Simulation summary

C1 Nb2 (Pnnm, #58)
functional: DFT-PBEsol
near-Fermi-level density of states (DOS, window half-width ≈ 0.4 eV): 0.478 states/eV per atom

Mg3Y3CuZnGa (P3)
functional: DFT-HSE06
near-Fermi-level density of states (DOS, window half-width ≈ 0.4 eV): 0.574 states/eV per atom

O2 Ru1 (P42/mnm, #136), Zr replacing Ru (Zr_Ru), with 12.5% zirconium
functional: DFT-HSE06
near-Fermi-level density of states (DOS, window half-width ≈ 0.4 eV): 0.236 states/eV per atom

Fe7 In1 N2 (Fm-3m, #225), P replacing N (P_N), site fraction 1/8
functional: DFT-r2SCAN
near-Fermi-level density of states (DOS, window half-width ≈ 0.4 eV): 0.690 states/eV per atom
spin polarization near E_F: -60.32 %
total spin magnetic moment of the cell: 70.93 μ_B
max. atomic spin moment m_s: 3.198 μ_B

Ag5 La4 Pd2 (P-1, #2), neutral Ag-site vacancy (V_Ag) (site 3 of 3), 33-atom supercell
functional: HSE03
near-Fermi-level density of states (DOS, window half-width ≈ 0.4 eV): 0.623 states/eV per atom

N6 Nb1 Ti1 W4 (Pmm2, #25), P replacing N (P_N) (site 1 of 4), site fraction 1/12
functional: DFT-HSE06
near-Fermi-level density of states (DOS, window half-width ≈ 0.4 eV): 0.337 states/eV per atom

Fe4Pt (I4/m), Ga substituting for Pt, 1 in 5
functional: r²SCAN+rVV10
near-Fermi-level density of states (DOS, window half-width ≈ 0.4 eV): 0.522 states/eV per atom
spin polarization near E_F: -44.08 %
total spin magnetic moment of the cell: 58.14 μ_B
max. atomic spin moment m_s: 2.977 μ_B

Fe1 Rh2 S4 (I41/amd, #141), Cl replacing S (Cl_S), site fraction 1/16
functional: MS-PBEl
near-Fermi-level density of states (DOS, window half-width ≈ 0.4 eV): 0.515 states/eV per atom
spin polarization near E_F: -1.77 %
total spin magnetic moment of the cell: 7.657 μ_B
max. atomic spin moment m_s: 2.109 μ_B

NbW3S6Se2 (Imm2), Mo substituting for W (next to 6 S), 1 in 6
functional: vdW-DF3-opt2
near-Fermi-level density of states (DOS, window half-width ≈ 0.4 eV): 0.284 states/eV per atom

Ga1 Pd8 Te2 (P-1, #2)
functional: rev-vdW-DF2
near-Fermi-level density of states (DOS, window half-width ≈ 0.4 eV): 0.433 states/eV per atom

Al4 Co2 Cu1 Ni1 (Amm2, #38)
functional: GAM
near-Fermi-level density of states (DOS, window half-width ≈ 0.4 eV): 0.549 states/eV per atom

Hf3Ru4Al (R-3m), W substituting for Hf (14-fold site), 1 in 12
functional: OFR2
near-Fermi-level density of states (DOS, window half-width ≈ 0.4 eV): 0.305 states/eV per atom

Bi1 O6 Sr3 (R-3, #148), neutral Sr-site vacancy (V_Sr), 40-atom supercell
functional: DFT-PBEsol
near-Fermi-level density of states (DOS, window half-width ≈ 0.4 eV): 1.024 states/eV per atom

Fe3 Ge1 (Pm-3m, #221), Na replacing Fe (Na_Fe), site fraction 1/24
functional: DFT-HSE06
near-Fermi-level density of states (DOS, window half-width ≈ 0.4 eV): 0.299 states/eV per atom
spin polarization near E_F: -29.11 %
total spin magnetic moment of the cell: 66.92 μ_B
max. atomic spin moment m_s: 3.152 μ_B

In2 Se1 (P63/mmc, #194)
functional: rMS-RPBEl
near-Fermi-level density of states (DOS, window half-width ≈ 0.4 eV): 0.295 states/eV per atom

Ag3 Ba1 Sb2 (P-1, #2), neutral interstitial N atom (N_i), 24-atom supercell
functional: BEEF-vdW
near-Fermi-level density of states (DOS, window half-width ≈ 0.4 eV): 0.242 states/eV per atom

CrB-type NiB, Sn replacing Ni (Sn_Ni), site fraction 1/12
functional: DFT (LDA)
near-Fermi-level density of states (DOS, window half-width ≈ 0.4 eV): 0.438 states/eV per atom

L12 Ni3Fe
functional: DFT-HSE06
near-Fermi-level density of states (DOS, window half-width ≈ 0.4 eV): 0.262 states/eV per atom
spin polarization near E_F: -13.41 %
max. atomic spin moment m_s: 3.523 μ_B
measured: ordered moment = 2.75 μB (for Fe, neutron diffraction)

Al1 Au1 Ca1 (Pnma, #62), neutral Au-on-Ca antisite defect (Au_Ca), 24-atom supercell
functional: BEEF-vdW
near-Fermi-level density of states (DOS, window half-width ≈ 0.4 eV): 0.421 states/eV per atom

ordered Nb2In0.5Ga0.5C (P-6m2, #187), neutral Nb self-interstitial (Nb_i), 32-atom supercell
functional: r²SCAN+SOC
near-Fermi-level density of states (DOS, window half-width ≈ 0.4 eV): 0.387 states/eV per atom

Ba4 In1 Mg3 Sr8 (I4mm, #107)
functional: DFT-PBEsol
near-Fermi-level density of states (DOS, window half-width ≈ 0.4 eV): 1.151 states/eV per atom
shear modulus (VRH average): 9.12 GPa
aggregate Young's modulus Y (VRH): 22.72 GPa
Γ-point frequency of the computational cell's topmost phonon branch: 162.6 cm^-1
Hill-averaged Poisson ratio: 0.246
polycrystalline longitudinal sound velocity: 2.864 km/s

Ga2 In1 Pd8 (Immm, #71), Au replacing Pd (Au_Pd) (next to 2 Ga, 2 In and 7 Pd), site fraction 1/24
functional: DFT-PBEsol
near-Fermi-level density of states (DOS, window half-width ≈ 0.4 eV): 0.403 states/eV per atom

Hf3 N4 Y1 (P63/mmc, #194), neutral Hf-site vacancy (V_Hf) (site 1 of 2), 48-atom supercell
functional: r²SCAN-L
near-Fermi-level density of states (DOS, window half-width ≈ 0.4 eV): 0.249 states/eV per atom

ordered Hf0.8Zr0.2S1.6Te0.4 (P3m1, #156), Se replacing S (Se_S) (site 2 of 8), site fraction 1/24
functional: SCAN+rVV10
near-Fermi-level density of states (DOS, window half-width ≈ 0.4 eV): 0.216 states/eV per atom